YAgSSe in P21, no. 4, 6 GPa | DD-r²SCANH | theoretical minimum vertical band gap: 1.935 eV
Ag2TeCl6 in R-3, no. 148, under biaxial strain of -1% in the (11-20) plane | rev-vdW-DF2 | theoretical band gap: 2.26 eV
K3SeO4F in P-43m, on the lattice of K3TeO4F | HSEsol (remark: doubtful) | hole conductivity effective mass (directional harmonic mean): 6.052 m_0
In4GaAs5 in I-4 | hybrid DFT (HSE06) | formation energy: -0.39 eV/atom
CsTaF6 in R-3m, no. 166 | DFT (r2SCAN) | formation energy: -3.50 eV/atom
Sc4Pd2AgIn in R-3m | DFT (r2SCAN) | formation energy: -0.65 eV/atom
GaGeSb in P-3m1, no. 164 | vdW-DF2 | average volume per atom: 31.2 Å³ per atom
Cs2PbF6 in Fm-3m, no. 225, cell parameters taken from Cs2SnF6 | DFT-PBEsol | theoretical minimum vertical band gap: 3.976 eV
Nb3Mo2Ru5 in P4/mmm | optB86b-vdW | near-Fermi-level density of states (DOS, window half-width ≈ 0.2 eV): 1.130 states/eV per atom
CaPdBN in P4/nmm, no. 129, under biaxial strain of +1% in the (110) plane | rMS-RPBEl (remark: doubtful) | strain energy per atom: 2.261 meV per atom
La5P4Sb in R-3m, no. 166 | DFT (r2SCAN) | near-Fermi-level density of states (DOS, window half-width ≈ 0.2 eV): 0.133 states/eV per atom
Sn3Se2Te in P-3m1, no. 164, initial structure: P-3m1 | hybrid DFT (HSE06) (remark: doubtful: it includes the strain energy of another functional's geometry) | formation energy: -0.35 eV/atom
MoAs2 in Cmc21, no. 36 | DFT (r2SCAN) | a: 3.276 angstrom | unit cell dimension b: 11.77 angstrom | c lattice constant: 5.321 angstrom | ρ: 7.958 g/cc | average nearest-neighbour interatomic distance: 2.466 angstrom | min. As–1NN distance: 2.404 angstrom
WCo2Rh in I4/mmm, no. 139, 5 GPa | DFT-PBEsol | average volume per atom: 12.1 Å³ per atom
Si3TeO8 in C2, no. 5 | MACE-MPA-0 (machine-learned potential) | shear modulus (VRH average): 32.78 GPa | E_Hill: 66.94 GPa | ν_H: 0.021 | v_L (polycrystal): 4.694 km s⁻¹ | aggregate shear-wave velocity V_S: 3.284 km s⁻¹ | Debye temperature from elastic constants: 426.1 K
Ag3Ni3Al in R3m, no. 160 | EAM (force field) | lowest zone-center optical phonon frequency (negative if imaginary): 37.84 cm^-1
Rb2PbCd2Se4 in C2/m, at 4 GPa | DFT (LDA) | theoretical minimum vertical band gap: 1.715 eV
beta-SnSe in Cmcm, +3% biaxial strain in the (001) plane | DFT (LDA) (remark: doubtful: the gap is so narrow that the bands may be crossed or inverted) | theoretical minimum vertical band gap: 0.356 eV [experiment: unstrained SnSe (orthorhombic (GeS-type, Pnma)): smallest direct gap = 1.07 eV (single crystal, 20 K, photoreflectance)]
C6H4ClNO2 in P1, no. 1, 2 GPa | r²SCAN+D3(BJ) | average volume per atom: 9.8 Å³ per atom [experiment: C6H4ClNO2 (P1) at ambient pressure: volume = 11.08 Å³/atom (90 K, diffraction)]
Ga4B4As6BiSb in Pm, no. 6 | PET-OMAD-S (machine-learned potential) | shear modulus (VRH average): 48.86 GPa | E_Hill: 122.0 GPa | ν_H: 0.249 | v_L (polycrystal): 4.975 km s⁻¹ | aggregate shear-wave velocity V_S: 2.878 km s⁻¹ | Debye temperature from elastic constants: 354.0 K
Ag2PbSnO4 in P-6m2, no. 187, 6 GPa | PET-OMAD-S (machine-learned potential) | average volume per atom: 15.6 Å³ per atom
U2RuC2 in I4/mmm | DFT-PBEsol | formation energy: -0.20 eV/atom
Bi2TeO6 in Cmce, no. 64, under biaxial strain of -3% in the (100) plane | r²SCAN50 | theoretical band gap: 5.87 eV
SrLi2SiTe4 in I222, no. 23 | DFT-PBEsol | theoretical minimum vertical band gap: 0.439 eV